First-principles data

LuCoTeSe [P3m1, No. 156]
functional: DFT (PBE)
calculated band gap: 0.00 eV

chalcopyrite copper indium diselenide, uniaxial strain ε = +1% along [001]
functional: DFT (PBE)
volume: 25.4 Å³ per atom
experimental value: unstrained CuInSe2 (I-42d): volume = 24.24 Å³/atom (diffraction)

zirconium disulfide [I41/amd, No. 141]
functional: PET-MAD-S 1.6 (machine-learned potential)
energy relative to the Fm-3m structure: -188.6 meV/atom

MgZn2O3 [Cm, No. 8]
functional: PBE0@PBE
calculated smallest direct gap: 3.926 eV
experimental value: MgZn2O3 (alloy, P63mc): band gap = 3.99 eV (film, optical transmission)

Hg3SeTe2 [P3m1, No. 156]
functional: Stillinger-Weber (force field)
volume: 31.8 Å³ per atom

Sc3GaC [Pm-3m, No. 221]
functional: PET-MAD-S 1.6 (machine-learned potential)
lowest optical phonon at the zone centre (negative if imaginary): 135.1 cm⁻¹

AgHgSbS3 [Cc, No. 9], with the lattice vectors of AgHgAsS3
functional: DFT (r2SCAN)
mean electron effective mass: 0.72 electron masses

RuCo2Ni2Si10 [R3m], at 3 GPa
functional: PET-OMAD-S (machine-learned potential)
volume: 12.9 Å³ per atom

marcasite-type osmium diphosphide, uniaxial strain ε = +1.6% along [010]
functional: DFT (PBEsol)
calculated band gap: 0.78 eV
experimental value: unstrained OsP2 (C18, Pnnm): band gap = 1.2 eV

Be2YN2Cl [P-6m2, No. 187]
functional: RPBE
remark: doubtful
hole mass (harmonic mean over directions): 1.250 m_e

InBiS2 [P3m1, No. 156]
functional: HSE06@PBE
calculated smallest direct gap: 2.212 eV

Au2Te2Se, sheet, on the lattice of Bi2Te2Se
functional: DFT-LDA
remark: doubtful
density of states within about 0.2 eV of the Fermi level: 0.584 states/eV per atom

dolomite-type BaB2SnO6
functional: DFT (PBE)
calculated smallest direct gap: 3.862 eV

Fe2Co3O5 [C2/m, No. 12]
functional: PBE+U
lattice constant a: 9.687 Å
lattice constant b: 4.314 Å
lattice constant c: 6.806 Å
β of the conventional cell: 134.3 °

ZnSnO2 [Pmm2, No. 25]
functional: PBE+D3(BJ)
mean electron effective mass: 0.64 electron masses

Sn2Si3 [Imm2], -0.5% biaxial strain in the (100) plane
functional: GFN1-xTB (tight binding)
energy relative to the unstrained cell: 0.459 meV/atom
mean in-plane stress, positive in tension: -0.639 GPa